At the r²SCAN+D3(BJ) level, PbBrI (space group R-3m) (at 3 GPa) (remark: without LO-TO splitting) shows a highest zone-center phonon of 154 cm⁻¹. According to PBEsol, monoclinic NiZrHfS4 (space group Cm) has a volume of 18.4 Å³ per atom. At the PBEsol level, tetragonal SiS2 (space group I-42d) shows an elastic constant C44 of 32.62 GPa, a Poisson's ratio (Hill average) of 0.211, a longitudinal speed of sound in a polycrystal of 4.739 km/s, a transverse speed of sound in a polycrystal of 2.869 km/s and an elastic Debye temperature of 338.7 K. According to LDA, rhombohedral ordered W0.5Mo0.5Se2 (space group R3m) (with the lattice vectors of WMoS4) has a computed smallest direct gap of 1.407 eV. When unstrained W0.5Mo0.5Se2 (alloy, P63/mmc) is measured, the smallest direct gap is 1.6 eV (80 K, reflectance). According to PBEsol, cubic RuV3 (space group Fm-3m) has a phonon-limited resistivity at 300 K of 7.4 μΩ cm. According to r2SCAN, triclinic Pb4RuP4 (space group P1) (remark: without LO-TO splitting) has a highest zone-center phonon of 340 cm⁻¹. According to HSE06+D3(BJ), rhombohedral PtSnTiS6 (space group R3) has a computed smallest direct gap of 1.575 eV. According to PBEsol, rhombohedral Al4PAs2Sb (space group R3m) has a transverse speed of sound in a polycrystal of 3.220 km/s and an elastic Debye temperature of 371.5 K. At the r2SCAN level, tetragonal AgMgF4 (space group I4/mcm) (remark: without LO-TO splitting) shows a highest zone-center phonon of 475 cm⁻¹. According to HISS+SOC, tetragonal CdSiN2 (space group I-42d) (at 15 GPa) has a computed band gap of 4.23 eV. At the HSE06+BSE level, orthorhombic As2O3 (arsenic(III) oxide) (space group Fdd2) shows a binding energy of the lowest direct exciton of 1.071 eV, an energy of the lowest bright exciton of 4.085 eV and a refractive index at 589 nm with excitons of 2.063. As measured, As2O3 (arsenolite, Fd-3m) has a refractive index of 1.754 (at 589 nm). According to PET-MAD-S 1.6+D3(BJ) (machine-learned potential), monoclinic PtS2Cl2 (space group C2/m) (uniaxial [010] strain of +2.4%) has a lowest optical phonon at the zone centre (negative if imaginary) of 98.40 cm⁻¹.